{"compound": "trigonal TiSiC2", "space_group": "No. 156", "system": "-2% uniaxial strain along [0001]", "method": "MACE-MPA-0 (machine-learned potential)", "cell volume per atom [Å3/atom]": 11.8}
{"compound": "LiBiHf2O6", "space_group": "P4/mmm", "method": "DFT (PBE)", "cell volume per atom [Å3/atom]": 13.9}
{"compound": "sinoite (disilicon dinitride oxide)", "system": "-1% biaxial strain in the (010) plane", "lab value": "unstrained Si2N2O (Cmc21): volume = 11.76 Å³/atom (diffraction)", "method": "DFT (PBEsol)", "cell volume per atom [Å3/atom]": 11.8}
{"compound": "cubic YPb3", "space_group": "No. 221", "lab value": "volume = 28.05 Å³/atom (diffraction)", "method": "vdW-DF-cx", "cell volume per atom [Å3/atom]": 28.3}
{"compound": "orthorhombic YAgTi2O6", "space_group": "No. 31", "method": "SevenNet-0 (machine-learned potential)", "cell volume per atom [Å3/atom]": 11.6}
{"compound": "trigonal Pb3SiGe4", "space_group": "No. 156", "method": "MACE-MPA-0 (machine-learned potential)", "cell volume per atom [Å3/atom]": 29.5}
{"compound": "cubic ordered Mg0.75Zn0.25O", "space_group": "No. 221", "method": "PET-OMAD-S+D3(BJ) (machine-learned potential)", "cell volume per atom [Å3/atom]": 9.2}
{"compound": "rhombohedral CdZn2Al2O6", "space_group": "No. 160", "method": "DFT (PBE)", "cell volume per atom [Å3/atom]": 11.5}
{"compound": "Pd3Hg", "space_group": "I4/mmm", "method": "PET-OMat-S (machine-learned potential)", "cell volume per atom [Å3/atom]": 16.6}
{"compound": "cubic perovskite lanthanum gallate", "lab value": "LaGaO3 (Pnma): volume = 11.78 Å³/atom (diffraction)", "method": "vdW-DF-cx", "cell volume per atom [Å3/atom]": 11.8}
{"compound": "hexagonal ordered W0.5Mo0.5Se2", "space_group": "No. 187", "method": "PBE+D3(BJ)", "cell volume per atom [Å3/atom]": 19.8}
{"compound": "monoclinic Al8Te2Se5S", "space_group": "No. 6", "method": "PBE+D3(BJ)", "cell volume per atom [Å3/atom]": 25.8}